Formula & Space group & System & Method & Remark & Highest-frequency Γ mode without LO–TO splitting [cm⁻¹] & observed \\
\hline
HV & Fm-3m & using the NiH cell parameters & DFT (PBEsol) & without LO-TO splitting & 1377 & - \\
LiO5Ta2 & Cmcm & - & AM05 & without LO-TO splitting & 949 & - \\
SrGaGeH & P3m1 & - & PET-OMat-S (machine-learned potential) & without LO-TO splitting & 1121 & - \\
Al3IrMn3Sn & P-6m2 & - & MACE-MPA-0 (machine-learned potential) & without LO-TO splitting & 290 & - \\
rocksalt MgSe & Fm-3m & under biaxial strain of +2.4% in the (111) plane, other dimensions fixed & DFT (PBEsol) & without LO-TO splitting & 163 & - \\
ordered Zr0.5Ti0.5O2 & I-4m2 & -2% (001) biaxial strain & DFT (PBE) & without LO-TO splitting & 682 & unstrained Zr0.5Ti0.5O2 (zirconium titanate, Zr/Ti disordered, Pbcn): highest zone-centre phonon 790 cm⁻¹ (powder, Raman spectroscopy) \\
HfTi3Se5O3 & Pmm2 & - & SevenNet-l3i5 (machine-learned potential) & without LO-TO splitting & 696 & - \\
ordered InSe0.5S0.5 & - & two-dimensional crystal, uniaxial strain of +4% in the sheet plane, transverse to the shortest primitive vector & MACE-MPA-0 (machine-learned potential) & without LO-TO splitting & 261 & - \\
Si5Sn & P-3m1 & using the GeSi5 cell parameters & DFT (PBEsol) & without LO-TO splitting & 519 & - \\
ordered Si0.5Ge0.25Sn0.25 & Pmm2 & - & DFT (PBEsol) & without LO-TO splitting & 446 & - \\
C15 Au2Bi & - & at a pressure of 1 GPa & PET-OMAD-S (machine-learned potential) & without LO-TO splitting & 192 & - \\
Bi2GeTe4 & I-4m2 & - & PET-OMat-S (machine-learned potential) & without LO-TO splitting & 105 & Bi2GeTe4 (R-3m): highest zone-centre phonon 159.8 cm⁻¹ (single crystal, 4 K, Raman scattering) \\
Ge7C & P3m1 & - & GFN1-xTB (tight binding) & without LO-TO splitting & 510 & - \\
CaCd2P2 & P-3m1 & - & DFT (PBEsol) & without LO-TO splitting & 254 & - \\
ZrGa2-type Al2Ti & - & uniaxial strain ∥ [010]: +2%, transverse dimensions constant & EAM (force field) & without LO-TO splitting & 384 & - \\
C2MoSi & P63mc & - & PET-OMat-S (machine-learned potential) & without LO-TO splitting & 781 & - \\